Calculated properties

[r²SCAN] CdScLaMg [No. 216]: lattice constant a = 7.535 angstrom, theoretical density = 4.978 g/cc, mean NN distance = 3.263 angstrom, shortest Cd–neighbor distance in the first coordination shell = 3.263 angstrom, longest Cd–neighbour distance in the first coordination sphere = 3.263 angstrom
[r²SCAN] Si₅C₄Ge [No. 8]: lattice constant a = 10.78 angstrom, lattice constant b = 3.175 angstrom, c-axis length = 8.001 angstrom, theoretical density = 3.628 g/cc, mean NN distance = 1.940 angstrom, conventional-cell β = 119.2 °
[r²SCAN] AuPt₃ [No. 123]: lattice constant a = 2.813 angstrom, c-axis length = 7.997 angstrom, theoretical density = 20.53 g/cc, mean NN distance = 2.781 angstrom
[r²SCAN+D3(BJ)] PtTiS₂Se₂ [No. 164], external pressure of 4.5 GPa: lattice constant a = 3.503 angstrom, c-axis length = 10.43 angstrom, theoretical density = 6.966 g/cc, mean NN distance = 2.446 angstrom, shortest Se–neighbor distance in the first coordination shell = 2.525 angstrom, longest Se–neighbour distance in the first coordination sphere = 2.525 angstrom
[r²SCAN] CuO (cupric oxide) [No. 131]: lattice constant a = 2.893 angstrom, c-axis length = 5.126 angstrom, theoretical density = 6.156 g/cc, mean NN distance = 1.933 angstrom, shortest O–neighbor distance in the first coordination shell = 1.933 angstrom, longest O–neighbour distance in the first coordination sphere = 1.933 angstrom; vs expt.: CuO (tenorite, C2/c): density = 6450 kg/m³
[r²SCAN] Zn₄Cd₂SOTe₄ [No. 5]: lattice constant a = 5.941 angstrom, lattice constant b = 17.30 angstrom, c-axis length = 5.936 angstrom, theoretical density = 5.688 g/cc, mean NN distance = 2.407 angstrom, conventional-cell β = 91.14 °
[r²SCAN+rVV10] Tl3TeCl [C2/m]: lattice constant a = 12.10 angstrom, lattice constant b = 4.404 angstrom, c-axis length = 13.09 angstrom, theoretical density = 7.526 g/cc, mean NN distance = 3.129 angstrom, conventional-cell β = 100.9 °
[r²SCAN] ScGaAl2N4 [P-42m], +1% biaxial strain in the (001) plane: lattice constant a = 4.560 angstrom, c-axis length = 4.516 angstrom, theoretical density = 3.973 g/cc, mean NN distance = 1.943 angstrom, shortest Ga–neighbor distance in the first coordination shell = 1.983 angstrom, longest Ga–neighbour distance in the first coordination sphere = 1.983 angstrom
[r²SCAN] manganese aluminum boride MAB phase, uniaxial strain ∥ [100]: +2%: lattice constant a = 2.926 angstrom, lattice constant b = 10.93 angstrom, c-axis length = 2.807 angstrom, theoretical density = 5.864 g/cc, mean NN distance = 2.003 angstrom, shortest Mn–neighbor distance in the first coordination shell = 2.131 angstrom; vs expt.: Mn2AlB2 (Cmmm): a = 2.922, b = 11.072, c = 2.897 Å (powder XRD, on the paper's own axes)
[r²SCAN] TiRb₂Cl₂Br₄ [No. 12]: lattice constant a = 12.35 angstrom, lattice constant b = 7.366 angstrom, c-axis length = 6.147 angstrom, theoretical density = 3.633 g/cc, mean NN distance = 2.685 angstrom, conventional-cell β = 95.10 °
[HSE06+D3] rhombohedral selenium [No. 148], external pressure of 4 GPa: lattice constant a = 10.87 angstrom, c-axis length = 4.101 angstrom, theoretical density = 5.628 g/cc, mean NN distance = 2.349 angstrom, shortest Se–neighbor distance in the first coordination shell = 2.349 angstrom, longest Se–neighbour distance in the first coordination sphere = 2.349 angstrom; vs expt.: Se (rhombohedral Se6 (cyclohexaselenium), R-3) at ambient pressure: a = 11.362, c = 4.429 Å (293 K, X-ray diffraction); Se (rhombohedral Se6, R-3) at ambient pressure: density = 4.71 g/cm³
[r²SCAN+rVV10] GeBi₂Te₄ [No. 166], uniaxial strain ∥ [0001]: -1.5%: lattice constant a = 4.348 angstrom, c-axis length = 41.34 angstrom, theoretical density = 7.367 g/cc, mean NN distance = 3.027 angstrom, shortest Bi–neighbor distance in the first coordination shell = 3.050 angstrom, longest Bi–neighbour distance in the first coordination sphere = 3.255 angstrom; vs expt.: unstrained GeBi2Te4 (hexagonal, R-3m): a = 4.324, c = 41.38 Å; unstrained GeBi2Te4 (trigonal, R-3m): density = 7.512 g/cm³ (X-ray density)
[r²SCAN] α-quartz SiO2 [P3221], +1% uniaxial strain along [0001]: lattice constant a = 4.915 angstrom, c-axis length = 5.471 angstrom, theoretical density = 2.615 g/cc, mean NN distance = 1.613 angstrom, shortest Si–neighbor distance in the first coordination shell = 1.613 angstrom, longest Si–neighbour distance in the first coordination sphere = 1.617 angstrom; vs expt.: unstrained SiO2 (alpha-quartz, P3121): a = 4.913, c = 5.405 Å (powder XRD); unstrained SiO2 (β-quartz (low-temperature form, trigonal), P3121): density = 2.65 g/cm³ (293 K)
[r²SCAN] TaNbAsP [Pc], +0.5% biaxial strain in the (010) plane: lattice constant a = 4.826 angstrom, lattice constant b = 4.784 angstrom, c-axis length = 6.295 angstrom, theoretical density = 9.391 g/cc, mean NN distance = 2.565 angstrom, shortest P–neighbor distance in the first coordination shell = 2.556 angstrom
[r²SCAN] AlGa₂In₃As₆ [No. 115]: lattice constant a = 4.157 angstrom, c-axis length = 17.72 angstrom, theoretical density = 5.209 g/cc, mean NN distance = 2.516 angstrom
[HSE] Ga₄PAs₂Sb [No. 82]: lattice constant a = 5.742 angstrom, c-axis length = 11.47 angstrom, theoretical density = 5.105 g/cc, mean NN distance = 2.445 angstrom, shortest As–neighbor distance in the first coordination shell = 2.454 angstrom, longest As–neighbour distance in the first coordination sphere = 2.490 angstrom